First-principles data

compound, space group, system, functional, remark, result, expt.
SrLaAg2Sb2, P-3m1, -, PET-MAD-S 1.6 (machine-learned potential), -, volume 27.8 Å³ per atom, -
hexagonal chromium disilicide, -, -, HSE06 hybrid DFT, -, calculated smallest direct gap 1.621 eV, smallest direct gap = 0.67 eV (optical absorption)
WVC, P-3m1, -, r²SCAN+SOC, -, calculated band gap 0.00 eV, -
WSSe, P-3m1, -0.8% equibiaxial strain in (0001), MVS, -, calculated band gap 1.07 eV, "WSSe (P3m1): optical gap = 1.89 eV (film, 1 layer, 4 K, reflectance contrast and photoluminescence)"
LiFeO6Cl, P312, -, MACE-MPA-0 (machine-learned potential), -, lowest optical phonon at the zone centre (negative if imaginary) 108.7 cm⁻¹, -
TiNb2Pt, Ama2, -, r2SCAN meta-GGA, -, density of states within about 0.2 eV of the Fermi level 0.628 states/eV per atom, -
CoAlSi, P21/m, at 3 GPa, DFT-LDA, -, volume 12.7 Å³ per atom, -
HfSi5C6, R3, -1.5% equibiaxial strain in (0001), GGA-PBEsol, -, calculated smallest direct gap 1.952 eV, -
SnGeO4, Cmmm, -, GGA-PBEsol, -, volume 10.8 Å³ per atom, -
VHfS4, P-6m2, in the WHfS4 lattice, HSE06+D3(BJ), -, net moment 0.17 μB per atom, -
TaPt, Pmma, -, HSE06 hybrid DFT, -, density of states within about 0.4 eV of the Fermi level 0.604 states/eV per atom; highest zone-centre vibration of the computed cell 199.2 cm⁻¹, -
ZrSnSSe3, P3m1, -, rVV10, -, volume 25.9 Å³ per atom, -
HfTiMoAu, P4mm, -, GGA-PBEsol, -, energy of formation -0.37 eV per atom, -
Y2Sc2As3S, Cmmm, -, HISS, -, calculated band gap 0.00 eV, -
Li6S2Se, I4/mmm, -, GGA-PBEsol, without LO-TO splitting, top optical phonon 478 cm⁻¹, -
InBi (indium bismuthide), P4/nmm, +1.6% equibiaxial strain in (001), rev-vdW-DF2, doubtful, density of states within about 0.2 eV of the Fermi level 0.327 states/eV per atom; energy relative to the unstrained cell 3.000 meV/atom, -